With DFT-PBEsol, we obtain for NbW intermetallic [Cmmm] an E$_f$ of -0.06 eV atom⁻¹.

With DFT (r2SCAN), we obtain for platinum monosilicide [Pm$\bar{3}$m] an E$_f$ of -0.13 eV atom⁻¹. As measured, PtSi (Pnma) has a formation enthalpy of -0.62 eV/atom (298.15 K).

With PBE+D3(BJ), we obtain for W$_2$Se$_3$Te [P3m1] an E$_f$ of -0.41 eV atom⁻¹.

Calculations on AlTiCN [P4/mmm] with LAK (remark: doubtful: it includes the strain energy of another functional's geometry) yield an E$_f$ of -0.97 eV atom⁻¹.

With PET-OMAD-S (machine-learned potential), we obtain for the scandium yttrium aluminum nitride Sc$_2$YAlN$_4$ [P4/mmm] an E$_f$ of -1.71 eV atom⁻¹.

Calculations on ErCr$_4$Tl$_8$ intermetallic [I4/mmm] with DFT-PBE yield an E$_f$ of 0.41 eV atom⁻¹.

With revPBE, we obtain for MgGe$_3$O$_4$ [Amm2] (remark: doubtful: it includes the strain energy of another functional's geometry) an E$_f$ of -1.34 eV atom⁻¹.

With DFT-PBE, we obtain for GaAlNSb [R3m] an E$_f$ of -0.07 eV atom⁻¹.

With optB88-vdW, we obtain for Ti2SiCN2 [P3m1] an E$_f$ of -1.25 eV atom⁻¹.

With DFT (LDA), we obtain for In$_4$Si$_3$O$_{12}$ [I$\bar{4}$3d] an E$_f$ of -2.24 eV atom⁻¹.

Calculations on HfZrO4 [C2/m] with DFT-PBEsol (remark: doubtful: it includes the strain energy of another functional's geometry) yield an E$_f$ of -3.51 eV atom⁻¹.

Calculations on RbAgNiF5 [Imma] with PBE+U yield an E$_f$ of -2.20 eV atom⁻¹.

With DFT (r2SCAN), we obtain for GaAl$_2$P$_2$Sb [Imm2] an E$_f$ of -0.47 eV atom⁻¹.

Calculations on the indium gallium oxide InGaO$_3$ [P6$_3$/mmc] with DFT-PBE yield an E$_f$ of -1.71 eV atom⁻¹.

Calculations on MoFe$_2$Al intermetallic [I4/mmm] with SevenNet-l3i5 (machine-learned potential) (remark: doubtful) yield an E$_f$ of -0.25 eV atom⁻¹.

Calculations on SnGe$_7$Si$_4$ [P3m1] with DFT-PBEsol yield an E$_f$ of 0.07 eV atom⁻¹.

With DFT-PBEsol, we obtain for CdZnGeO$_4$ [Imma] an E$_f$ of -1.42 eV atom⁻¹.

Calculations on the gallium bismuth aluminum oxide Ga$_2$BiAlO$_6$ [Cm] with DFT (r2SCAN) yield an E$_f$ of -2.03 eV atom⁻¹.

With DFT (r2SCAN), we obtain for baddeleyite-type hafnium(IV) oxide (remark: doubtful: it includes the strain energy of another functional's geometry) an E$_f$ of -3.80 eV atom⁻¹. In the lab, HfO2 (P21/c) shows a formation enthalpy of -1145 kJ/mol (298 K, Barin thermochemical tables).

With DFT (r2SCAN), we obtain for Pb$_3$Sn$_2$S$_4$Se [Cm] (remark: doubtful: it includes the strain energy of another functional's geometry) an E$_f$ of -0.56 eV atom⁻¹.

With PBE+D3(BJ), we obtain for the bismuth tantalum carbide BiTaC$_2$ [R3m] an E$_f$ of 0.71 eV atom⁻¹.

Calculations on the yttrium manganese tungsten oxide YMnWO$_6$ [C2/c] with PBE+U yield an E$_f$ of -2.70 eV atom⁻¹.

Calculations on the barium strontium niobium oxide BaSrNb$_2$O$_6$ [P4/mmm] with DFT-PBE yield an E$_f$ of -2.86 eV atom⁻¹.

Calculations on the tantalum niobium sulfide Ta$_3$NbS$_{10}$ [Pmm2] with DFT-PBE yield an E$_f$ of -0.60 eV atom⁻¹.